{"formula": "paraguanajuatite (bismuth selenide)", "xc": "PET-OMat-S+D3(BJ) (machine-learned potential)", "bulk modulus [GPa]": 39, "experiment": "bulk modulus 53 GPa (rhombohedral tetradymite, 300 K, high-pressure powder XRD)"}
{"formula": "carbon (C)", "case": "atomically thin sheet, uniaxially strained in-plane by +1.2%, normal to a shortest lattice vector", "xc": "DFT-PBE", "remark": "without LO-TO splitting", "highest zone-center phonon [cm-1]": 1556}
{"formula": "Ge5C", "sg": "P3m1", "xc": "GFN1-xTB (tight binding)", "density of states within about 0.2 eV of the Fermi level [states/eV per atom]": 0.113}
{"formula": "PbGeSe3", "sg": "No. 156", "case": "-1.5% (0001) biaxial strain", "xc": "rVV10", "density of states within about 0.2 eV of the Fermi level [states/eV per atom]": 0.404, "energy relative to the unstrained cell [meV/atom]": 2.245, "mean in-plane stress, positive in tension [GPa]": -0.874}
{"formula": "ordered Ga0.5In0.5As0.5Sb0.5", "sg": "No. 160", "case": "+3% strain applied along the [0001] axis", "xc": "DFT (LDA)", "energy relative to the unstrained cell [meV/atom]": 7.426, "uniaxial stress, positive in tension [GPa]": 2.923}
{"formula": "tin monoxide (SnO)", "sg": "No. 31", "case": "+2.4% (010) biaxial strain", "xc": "DFT (LDA)", "energy relative to the unstrained cell [meV/atom]": 5.113, "mean in-plane stress, positive in tension [GPa]": 1.782}
{"formula": "CdZnSSe", "sg": "Pmm2", "case": "+3.6% uniaxial strain along [010]", "xc": "DFT-PBEsol", "longest distance from Zn to its first shell of neighbours [Å]": 2.467, "mean transverse strain [%]": -1.207}
{"formula": "ordered Ge0.875Si0.125", "sg": "No. 35", "case": "+1% (001) biaxial strain", "xc": "Tersoff (force field)", "energy relative to the unstrained cell [meV/atom]": 2.492, "mean in-plane stress, positive in tension [GPa]": 1.743}